- orthorhombic Re4NdSi2 (No. 65): PBEsol, fully quasi-harmonic PBEsol orientation-averaged coefficient of linear thermal expansion α at 300 K in the full quasiharmonic approximation 5.9 ppm/K
- hexagonal rhenium diboride: PBEsol, fully quasi-harmonic PBEsol orientation-averaged coefficient of linear thermal expansion α at 300 K in the full quasiharmonic approximation 3.9 ppm/K; vs measured: linear thermal expansion coefficient 4.5 10⁻⁶/K (in the basal plane, 300 K, high-temperature X-ray powder diffraction)